Our DFT code (PBEsol) predicts that Si: the Si(001) surface with 1 B, 1 Cl and 2 Si added, structure 1c4535 has an energy referenced to the starting point of -0.39 eV.
r2SCAN predicts that the (001) facet of ZnIr₂Zr₂ (Immm) has an E_vac − E_F of 3.23 eV.
r2SCAN gives WTi₂C₃ (C2/m) an average volume per atom of 10.1 Å^3/atom.
r2SCAN gives rhombohedral NbMgF₆ a calculated min. direct gap of 0.82 eV.
r²SCAN+rVV10 gives BeCuBr₃ (Pmna) a density of 4.21 g cm⁻³, an energy above the convex hull of competing phases of 25 meV per atom and an E_coh per atom of 3.29 eV atom⁻¹.
r2SCAN predicts that Ga₅CoTb (P4/mmm) (remark: 4f moments left out) has a net spin moment of 0.00 μB/atom.
HSE (33% exact exchange) gives magnesium-doped AlN (10^16.2 cm⁻³) codoped with indium (10^19 cm⁻³) and grown at T = 1400 °C with anion share 1 an acceptor energy level of 0.908 eV.
r2SCAN gives LuSb₂O₄Cl (P42₁2) (NM calculation) an E_form of -2.20 eV atom⁻¹.
PBE predicts that Sn₅Ni₃Rb (P6/mmm) has a net spin moment of 0.00 μB/atom.
r2SCAN predicts that PtPd₂Cs₂ (P3m1) has a density of 5.41 g cm⁻³, an energy above the convex hull of competing phases of 8 meV per atom, an E_coh per atom of 3.17 eV atom⁻¹ and a N(E_F) of 0.52 per eV per atom.
Our DFT code (r²SCAN) predicts that a crystal of GaP grown at anion share 0.55 and a temperature of 1000 °C, with beryllium doping of 10^18.95 per cm³ has a log₁₀ of the hole density in cm⁻³ of 18.95, an acceptor energy level of 0.0392 eV, a log10 of the compensating charge density in cm⁻³ of 13.28 and a solute supersaturation Δμ of -0.643 eV.
HSE06 predicts that montroydite (HgO) has a calculated E_g of 2.39 eV. Experiment gives HgO (Pnma) a band gap of 2.21 eV (300 K).
HSE with exact exchange tuned to Koopmans' condition for each design gives h⁺ in In₂O₃ (corundum) at −1.5% and 0% strain a carrier self-trapping energy (E_st) of 0.372 eV, an activation barrier for site-to-site hopping of 0.153 eV, an optical depth (E_opt) of 1.54 eV and a residual energy E_res once the hole has left of 0.000 eV.
PBE gives the (111) facet of CsCl-type RhSm an E_vac − E_F of 3.18 eV.
r2SCAN gives M-type LuTaO4 (C2/c) an average volume per atom of 11.8 Å^3/atom. Measurements on LuTaO4 (P2/c) find a volume of 11.92 Å³/atom (diffraction).
PBE gives InRh₂La (Fm3̄m) a density of 9.53 g cm⁻³, an energy above the convex hull of competing phases of 60 meV per atom, an E_coh per atom of 5.06 eV atom⁻¹ and a N(E_F) of 0.52 per eV per atom.
r2SCAN predicts that Hg₂SiO₄ (Fddd) has a calculated min. direct gap of 1.92 eV.
r²SCAN+rVV10 gives TcNa₃O₅ (P4/nmm) an average volume per atom of 14.6 Å^3/atom.
r²SCAN+D4 gives GeS (P1) an E_form of -0.27 eV atom⁻¹. Experimentally, GeS (Pnma) has a formation enthalpy of -69 kJ/mol (298 K).
Our DFT code (LDA) predicts that the anion-first Ga₃InPAs₃/GaAs interface with GaAs under +0% strain (remark: positive if it keeps its carrier in the second material) has a conduction band offset (CBO) of -0.0372 eV.
r²SCAN+rVV10 gives the (001) facet of RuNiBaP₂ (P4/nmm) (alternative termination, non-spin-polarized) a surface energy σ of 1.16 J/m2.
r2SCAN gives NdIr3B2 (P6/mmm) an E_form of -0.71 eV atom⁻¹.
VASP (PBE) predicts that cation-first In₄P₃As/Ga₃InAs₄ at +0.5% strain with Se–Zn pairs (remark: positive if it keeps its carrier in the second material) has a VBM offset of -0.396 eV and a conduction band offset (CBO) of 0.770 eV.
r2SCAN gives CO₂ (I4̄2d) a hole self-trapping energy of 0.72 eV and a self-trapped hole (STH) level above E_v of 2.41 eV.